Simulation summary

Formula	Symmetry	Case	Functional	Volume per atom [Å³/atom]	measured
La3NiGeS7	P1	-	r²SCAN	23	-
SrY3Sc4S8	P2/m	-	r²SCAN	20	-
BaIr4Sn2Sb10	C2/m	-	r²SCAN+rVV10	24	-
Mg3GaV4P16O48	P2	-	r²SCAN+U	12	-
YHf2WRe5	C2221	-	r²SCAN	18	-
LiAgBeGeS4	I-4	-	HSE	19	-
ScHf2Tl2N2	P-3m1	-	r²SCAN	17	-
Rb2BeSiTe2Se2	C2/c	-	GGA-PBEsol	32	-
GdAg7ZnSn3Te4Se8	P1	-	r²SCAN+rVV10	29	-
Li2Mg2W2O9	P-3c1	-	r²SCAN	11	-
Li5Ga4Al11O10N10	Pmc21	-	HSE	10	-
LiAgSe	F-43m	-	r²SCAN	20	-
LiPt2Al	I4/mmm	-	r²SCAN+rVV10	13	-
Ge4Se	Cmcm	-	r²SCAN+rVV10	24	-
Na2Cu(SO4)2	P-1	-	r²SCAN+U+rVV10	13	-
TlAg8Mg16Ga7S32	P-42m	-	r²SCANh	22	-
Cs20As4TeS15F8	Cm	-	HSEsol	36	-
La7Nb16N32	Pm	-	r²SCAN	13	-
CaPtSn	Pnma	-	r²SCAN	22	-
B2 ScCu	-	non-spin-polarized	r²SCAN+rVV10	17	ScCu (Pm-3m): volume = 17.26 Å³/atom (diffraction)
Ba2XeO6	Fm-3m	-	r²SCAN	16	-
CsHf12In3Bi3	C2/m	-	r²SCAN+rVV10	25	-
Sr8NiFe6RhO24	P4/mmm	-	r²SCAN	11	-
Ta3SbSe6	P6322	-	r²SCAN	23	-
LiNbO2	R3m	-	r²SCAN	10	LiNbO2 (P63/mmc): volume = 9.66 Å³/atom (diffraction)
BiCu2SbSe2S2	Pmn21	-	r²SCAN+D4	22	-
Sc3Zr6C8	P-3m1	-	r²SCAN	14	-
CuAl2Sn2As5	C2	-	r²SCAN	24	-
Ba2ScWO5N	I4mm	-	r²SCAN	14	-
BeGaAlGeN4	I-4	-	r²SCAN	10	-
FeB2	Pnma	-	r²SCAN	7	FeB2 (P6/mmm): volume = 8.12 Å³/atom (diffraction)
Ba3Lu2O5Cl2	I4/mmm	-	r²SCAN	20	-